Crystal & Space group & Case & Method & Remark & Result & experiment \\
\hline
monoclinic ordered W0.75Mo0.25S0.5Se1.5 & Pm, monoclinic & neutral Mo on the W site (site 2 of 3), 24-atom supercell, elemental reference states & PET-OMat-S+D3(BJ) (machine-learned potential) & - & energy of formation -0.34 eV & - \\
monoclinic B12P6As3Bi2Sb & Pm, monoclinic & - & PET-OMAD-S (machine-learned potential) & - & modulus of rigidity (Hill average) 95.76 GPa; isotropic Young's modulus in the Voigt–Reuss–Hill (VRH) scheme 232.6 GPa; highest Gamma-point phonon wavenumber of the calculated cell 725.6 cm-1; formation energy referenced to the Pmm2 phases of B4P2AsSb and B4P2AsBi 0.367 meV/atom; ν (Hill average) 0.214; longitudinal wave velocity of the polycrystalline aggregate 6.947 km/s & - \\
hexagonal GaTe & P63/mmc & sheet, 3 layers & LDA & - & calculated electronic band gap 0.52 eV & GaTe (P63/mmc): smallest direct gap = 1.45 eV (film, optical transmission) \\
trigonal In2GaB3N3P3 & P31m, trigonal & neutral Ga on the In site, 36-atom supercell, elemental reference states & PBE & - & energy of formation -0.94 eV & - \\
monoclinic ordered Mg0.25Zn0.75S0.25Se0.75 & Pm, monoclinic & Al-on-Zn substitution (site 5 of 6), substituted fraction x = 1/12 & LDA & - & unit-cell edge length a 7.937 Å; cell length b 3.978 Å; length of lattice vector c 11.19 Å; mean dopant-site bond length (CN = 4) 2.435 Å; ΔV/V (per-atom volumes) 1.496 % & - \\
orthorhombic HfSnSi2O8 & Fmm2, orthorhombic & - & PBE & - & calculated electronic band gap 3.58 eV & - \\
trigonal Al2NP & P3m1, trigonal & (11-20) surface plane, 8.6 Å slab & r2SCAN & - & conduction band minimum below the vacuum level 3.67 eV & - \\
trigonal Ga2AlPSb2 & P3m1, trigonal & - & PBE & - & density of states N(E) averaged over approximately EF ± 0.4 eV 0.062 states/eV per atom & - \\
hexagonal germania & - & - & PBEsol & - & highest Gamma-point phonon wavenumber of the calculated cell 902.8 cm-1 & - \\
ScInSi2O7 & C2 & neutral In interstitial, 33-atom cell & PBEsol & - & calculated largest energy gap near the Fermi level 1.485 eV; calculated gap between the highest occupied and lowest unoccupied levels 0.170 eV & - \\
LaAu & - & (110)-oriented slab, film thickness ~10 Å & PBE & - & vacuum work function 2.16 eV & - \\
CsICl2 & R-3m & neutral Cl vacancy, 32-atom cell & PBEsol & - & total spin magnetic moment of the cell 1 Bohr magnetons; highest spin moment of any atom 0.584 Bohr magnetons & - \\
WMo & Pmm2 & (010) surface, 15.6 Å film & PBEsol & doubtful & density of states N(E) averaged over approximately EF ± 0.2 eV 0.708 states/eV per atom & - \\
silicon & - & (111) surface plane, slab thickness 9.4 Å, H-passivated & LAK & - & ionization energy 5.10 eV & - \\
AuCuSn2 & - & (10-10) film, about 7 Å thick, with Ge for the outermost Sn & r2SCAN & - & vacuum work function 4.50 eV & - \\
monoclinic Ag2Ta8O21 & C2/m, monoclinic & neutral O vacancy defect (site 1 of 8), supercell of 31 atoms & r2SCAN & - & calculated largest energy gap near the Fermi level 1.277 eV; calculated gap between the highest occupied and lowest unoccupied levels 1.277 eV & - \\
trigonal CdZrCSe & P3m1, trigonal & - & PW91 & - & calculated electronic band gap 0.91 eV & - \\
triclinic ordered SnS0.25Se0.25Te0.5 & P-1, triclinic & - & PBEsol & - & V/N 27.8 Å^3/atom & - \\
CaAl2Si2 & - & (11-20) film, about 8 Å thick & WC & - & calculated electronic band gap 0.36 eV & - \\
monoclinic BiSbSe2Te & P2/m, monoclinic & - & PBE+D3(BJ) & - & calculated minimum direct band gap 0.321 eV & BiSbSe2Te (alloy, R-3m): band gap = 0.26 eV (5 K, onset of infrared transmittance) \\
monoclinic Sn6Ge3PbSi2 & C2, monoclinic & - & PBEsol & - & calculated electronic band gap 0.00 eV & - \\
tetragonal YBi2O4Br & P4/mmm, tetragonal & Se-on-Br substitution, substituted fraction x = 1/4 & PBEsol & doubtful & total spin magnetic moment of the cell 0.228 Bohr magnetons; highest spin moment of any atom 0.073 Bohr magnetons & - \\
rocksalt magnesium telluride & - & (110) surface plane, 4.2 Å slab & PBE0@PBE & - & calculated minimum direct band gap 2.954 eV & bulk MgTe (F-43m): band gap = 3.6 eV \\
tetragonal Na4IrO4 & I4/m, tetragonal & - & SevenNet-l3i5 (machine-learned potential) & - & V/N 14.1 Å^3/atom & - \\
Sc2O3 & R-3c & (0001) surface, 7.2 Å film & PBEsol & - & ionization energy 8.36 eV & - \\
orthorhombic MnCoPdNi & Pmm2, orthorhombic & (110) surface plane, 8.5 Å slab & r2SCAN & - & vacuum work function 4.62 eV & - \\
orthorhombic indium monoselenide & Pnnm, orthorhombic & (001) surface plane, 6.2 Å slab & PBEsol & - & ionization energy 5.35 eV & - \\
rhombohedral nickel monoaluminide & R-3m, rhombohedral & (10-10) surface plane, 4.7 Å slab & PBE & doubtful: it includes the strain energy of another functional's geometry & surface energy per unit area 1.63 J/m2 & - \\
Nb2Cr2CN & P4mm & Zr substituting for Nb (next to 4 C and 1 N), 1 in 8 & r2SCAN & - & substitution energy E_sub -0.21 eV & - \\
orthorhombic SrZn4Cu & Cmmm, orthorhombic & - & r2SCAN & - & V/N 17.7 Å^3/atom & - \\
monoclinic ordered Pd2Ge0.5Si0.5 & C2/m, monoclinic & (100) surface plane, 13.2 Å slab & PBEsol & - & surface energy per unit area 1.10 J/m2 & - \\
γ-gallium selenide & R3m, rhombohedral & two-dimensional (2D) nanosheet, number of layers: 2 & PBE+D3(BJ) & - & conduction band minimum below the vacuum level 3.97 eV & GaSe (phase not stated): electron affinity = 3.35 eV \\